Computed values

Compound; Symmetry; Case; Theory; Remark; Result; measured
Y2ScInN4; Pmm2; -; revTPSS; -; formation enthalpy -1.33 eV atom⁻¹; -
Fr6H2BrCl3; Cm; +3% biaxial strain in the (100) plane; PBEsol; -; average volume per atom 42.1 Å³/atom; -
triclinic ZnAlSn₆Ca₄; P1; -; PBEsol; -; "density of electronic states g(E) within roughly 0.4 eV on either side of the Fermi level 0.476 states/eV per atom; alloy formation enthalpy from the Cm parent compounds Ca₂Sn₃Al and Ca₂Sn₃Zn 0.042 meV atom⁻¹"; -
triclinic AlAcLi₂TeSe₂S; P1; -; MACE-MPA-0 (machine-learned potential); -; formation enthalpy -1.35 eV atom⁻¹; -
rhombohedral AlNi₂Fe₂; R3̄m; -; r2SCAN; without LO-TO splitting; highest-frequency Γ mode without LO–TO splitting 346 cm-1; -
rhombohedral Al₃GaAsSb₃; R3m; -3% [11̄00] uniaxial strain; r2SCAN; -; lowest ω_opt(Γ) (< 0 if imaginary) 41.98 cm-1; -
trigonal aluminum antimonate; P3₁21; -; r2SCAN; -; "lowest ω_opt(Γ) (< 0 if imaginary) 31.87 cm-1; orientationally averaged electronic relative permittivity εr,∞ 2.795; orientationally averaged refractive index in the long-wavelength limit 1.672; extraordinary minus ordinary refractive index 0.020"; -
orthorhombic SnGaZn₂Ba; Fmm2; -; GAM; -; average volume per atom 25.8 Å³/atom; -
cubic Cu₄RhNb; F4̄3m; P = 6 GPa; HSE12; -; average volume per atom 12.4 Å³/atom; -
tetragonal AgLiPdY₃; I4/mmm; -; SCAN; doubtful: it includes the strain energy of another functional's geometry; formation enthalpy -0.47 eV atom⁻¹; -
cubic Ag₅Eu; F4̄3m; -; r2SCAN; -; magnetic moment per atom 1.22 μB per atom; -
tetragonal HgCdBe₂S₄; I4̄; -; PBEsol; without LO-TO splitting; highest-frequency Γ mode without LO–TO splitting 542 cm-1; -
L10 CuAu; -; -; rMS-RPBEl; -; "density of electronic states g(E) within roughly 0.2 eV on either side of the Fermi level 0.279 states/eV per atom; average vF 9.568 10⁵ m/s"; -
orthorhombic InAlMn; Imma; -; PBEsol; not the ground state; "alloy formation enthalpy from the P4/mmm parent compounds MnAl₂ and MnIn₂ 66.43 meV atom⁻¹; VRH Poisson's ratio 0.198; speed of sound (longitudinal, polycrystalline) 5.258 km s⁻¹; transverse acoustic velocity vT in polycrystalline form 3.226 km s⁻¹; Debye temperature ΘD from the average sound velocity 405.2 K"; -
tetragonal GaAg₂BS₄; I4̄; -; r2SCAN; without LO-TO splitting; highest-frequency Γ mode without LO–TO splitting 603 cm-1; -
monoclinic GePtO₄; P2/m; -; MACE-MPA-0 (machine-learned potential); "doubtful; without LO-TO splitting"; highest-frequency Γ mode without LO–TO splitting 682 cm-1; -
B1 zinc(II) oxide; -; -; PBEsol; doubtful: two programs disagree under PBEsol; "mean κ_lat (T = 300 K) 9.612 W/m-K; isotropic average of the lattice thermal conductivity tensor at 300 K in the absence of isotopic disorder 9.737 W/m-K"; ZnO (hexagonal, P63mc): thermal conductivity 54 W/(m K) (300 K, mean over crystal axes)
orthorhombic scandium niobate; Pnc2; constrained to the AlNbO₄ lattice; HISS; -; calculated Eg^dir 5.572 eV; unstrained ScNbO4 (monoclinic wolframite-type, P2/c): band gap 4.8 eV (powder, UV-vis diffuse reflectance)
rhombohedral sodium lutetium sulfide; R3̄m; -; PBEsol; without LO-TO splitting; highest-frequency Γ mode without LO–TO splitting 283 cm-1; -
hexagonal Cu₂Hf; P6/mmm; -; rSCAN; -; "density of electronic states g(E) within roughly 0.2 eV on either side of the Fermi level 0.444 states/eV per atom; average vF 4.734 10⁵ m/s"; -
CaCu2Al; R-3m; -; r2SCAN; -; "density of electronic states g(E) within roughly 0.2 eV on either side of the Fermi level 0.398 states/eV per atom; average vF 7.945 10⁵ m/s; intraband plasma frequency ωp (isotropic average) 6.510 eV; ab-plane unscreened plasma frequency 7.486 eV; free-carrier plasma energy in the c direction 3.880 eV; directionally averaged resistivity–mean free path product 10.78 10⁻¹⁶ Ω m²"; -
orthorhombic Zr₂CN; Pnnm; -; LDA; -; density of electronic states g(E) within roughly 0.2 eV on either side of the Fermi level 0.376 states/eV per atom; -
trigonal WVSe₂Te₂; P3m1; -; SCAN; -; magnetic moment per atom 0.17 μB per atom; -
rhombohedral Sc₂OS; R3̄m; -; SevenNet-l3i5 (machine-learned potential); -; lowest ω_opt(Γ) (< 0 if imaginary) 175.2 cm-1; -